We ran hybrid DFT (HSE06) on rhombohedral Lu6TeO12 [R-3] and found that its calculated smallest direct gap is 4.731 eV.
When monoclinic AgZnGaS3 [Cm] is calculated with DFT (LDA), the calculated band gap is 0.6 eV.
When Ge2N2O [Cmc21] (+0.75% uniaxial strain along [100]) is calculated with DFT (r2SCAN), the energy relative to the unstrained cell is 0.298 meV/atom and the uniaxial stress, positive in tension is 1.275 GPa.
When tetragonal V2RhCo [P4/mmm] is calculated with HISS, the calculated band gap is 0.0 eV.
When orthorhombic TaMo3Ir2Co2 [Fmm2] is calculated with DFT (r2SCAN), the density is 14.32 g/cm³, the mean distance to the nearest neighbour is 2.640 Å, the lattice constant a is 5.460 Å, the lattice constant b is 7.614 Å, the lattice constant c is 10.84 Å and the mean distance from the Ir site to its 12 nearest neighbours is 2.726 Å.
We ran hybrid DFT (HSE06) on rhombohedral KInO2 [R-3m] and found that its formation energy is -1.3 eV per atom.
We ran DFT (r2SCAN) on orthorhombic Pb4SSe2Te [F222] (+1.5% isotropic strain within the (110) plane) and found that its volume is 31 Å³ per atom.
When monoclinic V3TeSe5 [Cm] (using the Ta3TeSe5 cell parameters) is calculated with rVV10, the spin polarisation near the Fermi level is 61.94 % and the largest spin moment on one atom is 1.450 μB.
When LaAu7O12 [Im-3] is calculated with DFT (LDA), the density of states within about 0.4 eV of the Fermi level is 0.308 states/eV per atom.
We ran DFT (r2SCAN) on orthorhombic Mn2Fe2Ni3 [Imm2] (remark: doubtful) and found that its formation energy is 0.0 eV per atom.
When Ag3BrI2 [Imm2] is calculated with DFT (r2SCAN), the electron effective mass is 0.21 electron masses.
When tetragonal Fe7Pb [I4/mmm] is calculated with HISS, the calculated band gap is 0.0 eV.
We ran DFT-PBEsol on orthorhombic VAu2 [Immm] (remark: not the ground state) and found that its volume is 16 Å³ per atom. In experiments on VAu2 (Cmcm), the volume is 15.93 Å³/atom (diffraction).
We ran DFT-PBEsol on Ag2InBi3 [Amm2] (+0.5% biaxial strain in the (001) plane) and found that its density of states within about 0.2 eV of the Fermi level is 0.423 states/eV per atom, its energy relative to the unstrained cell is 0.254 meV/atom and its mean in-plane stress, positive in tension is 0.330 GPa.
We ran DFT (r2SCAN) on MgPbHg2Te4 [I-42m] and found that its elastic constant C44 is -1.35 GPa.
When MgGa2Te4 [P-42m] is calculated with hybrid DFT (HSE06), the calculated band gap is 1.4 eV.